{"formula": "Pb3S2Se", "sg": "I4/mmm", "case": "+2.4% biaxial strain in the (001) plane, other dimensions held", "xc": "HSE06@PBE", "calculated smallest direct gap [eV]": 0.922}
{"formula": "InAl3N4", "sg": "P3m1", "case": "-1.5% (0001) biaxial strain, out-of-plane dimension fixed", "xc": "HSE06@PBE", "calculated smallest direct gap [eV]": 2.571}
{"formula": "LiAlSe2", "sg": "R-3m", "experiment": "LiAlSe2 (Pna21): band gap = 3.6 eV (powder, optical band gap)", "xc": "GW (G₀W₀@PBE)", "calculated smallest direct gap [eV]": 3.138}
{"formula": "KLaSn2O6", "sg": "P4/mmm", "xc": "HSE06@PBE", "calculated smallest direct gap [eV]": 3.809}
{"formula": "Au2WS4", "sg": "P-42m", "case": "+3% axial strain along [110] at fixed cross-section", "xc": "PBE0@PBE", "calculated smallest direct gap [eV]": 2.436}
{"formula": "RuFeS4", "sg": "P2/m", "case": "+0.5% biaxial strain in the (010) plane", "xc": "DFT-HSE06", "calculated smallest direct gap [eV]": 2.301}
{"formula": "In6TeS2Se3", "case": "sheet, +1.2% biaxial strain in its plane", "xc": "DFT (LDA)", "calculated smallest direct gap [eV]": 1.190}
{"formula": "WMoSe2Te2", "sg": "P-6m2", "case": "(0001) biaxial strain, ε = -2.25%", "xc": "optB88-vdW", "calculated smallest direct gap [eV]": 0.262}
{"formula": "α-PbO2-type SnO2", "sg": "Pbcn", "experiment": "SnO2 (Pbcn): band gap = 3.74 eV (film, optical transmission)", "xc": "GW (G₀W₀@PBE)", "calculated smallest direct gap [eV]": 2.520}
{"formula": "Ta2O5", "sg": "Cmmm", "case": "uniaxially strained by -1% along [010]", "experiment": "unstrained Ta2O5 (Amm2): band gap = 4.0 eV (powder, diffuse reflectance)", "xc": "DFT-PBE", "calculated smallest direct gap [eV]": 2.792}
{"formula": "SiO2", "sg": "I-4", "experiment": "SiO2 (P42/mnm): optical gap = 8.75 eV (single crystal, 290 K, optical absorption threshold)", "xc": "HSE06@PBE", "calculated smallest direct gap [eV]": 7.436}
{"formula": "InAlP2", "sg": "P-4m2", "case": "+1.6% biaxial strain in the (001) plane, other dimensions held", "experiment": "In0.5Al0.5P (zincblende random alloy, F-43m): smallest direct gap = 2.6 eV (film, low-temperature optical absorption)", "xc": "HSE06@PBE", "calculated smallest direct gap [eV]": 2.128}
{"formula": "CuAu-ordered InGaSb2", "experiment": "Ga0.5In0.5Sb (alloy, F-43m): band gap = 0.34 eV", "xc": "DFT-r2SCAN", "remark": "doubtful: the gap is so narrow that the bands may be crossed or inverted", "calculated smallest direct gap [eV]": 0.079}
{"formula": "Hf3ZrO8", "sg": "P-4m2", "xc": "SCAN", "calculated smallest direct gap [eV]": 4.981}
{"formula": "TiO2", "sg": "Pca21", "case": "P = 8 GPa", "experiment": "TiO2 (anatase, I41/amd) at ambient pressure: smallest direct gap = 3.98 eV (experiment quoted from earlier work)", "xc": "DFT-PBE", "calculated smallest direct gap [eV]": 2.324}
{"formula": "SiGe2N4", "sg": "P21/m", "case": "P = 8 GPa", "xc": "DFT-PBEsol", "calculated smallest direct gap [eV]": 3.307}
{"formula": "Mg3CdZn4O8", "sg": "Pm", "case": "uniaxially strained by +1% along [001]", "xc": "DFT-PBEsol", "calculated smallest direct gap [eV]": 0.845}
{"formula": "In3GaSe4", "sg": "P3m1", "case": "+1% (11-20) biaxial strain, out-of-plane dimension fixed", "xc": "HSE06@PBE", "calculated smallest direct gap [eV]": 0.923}
{"formula": "WMoO6", "sg": "P4mm", "case": "+1.6% axial strain along [100] at fixed cross-section", "xc": "GLLB-SC", "calculated smallest direct gap [eV]": 1.471}
{"formula": "SrIBr", "sg": "P4/nmm", "case": "P = 1 GPa", "experiment": "SrIBr (Pnma) at ambient pressure: optical gap = 5.7 eV (78 K)", "xc": "LAK", "calculated smallest direct gap [eV]": 3.495}
{"formula": "Cd4S3Se", "sg": "P3m1", "xc": "HSE06@PBE", "calculated smallest direct gap [eV]": 1.625}
{"formula": "Y3InAlN5", "sg": "Cm", "xc": "WC", "calculated smallest direct gap [eV]": 1.641}
{"formula": "wurtzite BN", "experiment": "BN (hexagonal (layered), P63/mmc): smallest direct gap = 6.42 eV (film, 300 K, photocurrent excitation spectroscopy)", "xc": "DFT-r2SCAN", "calculated smallest direct gap [eV]": 8.999}
{"formula": "NaAgO", "sg": "F-43m", "xc": "PBE0", "calculated smallest direct gap [eV]": 0.845}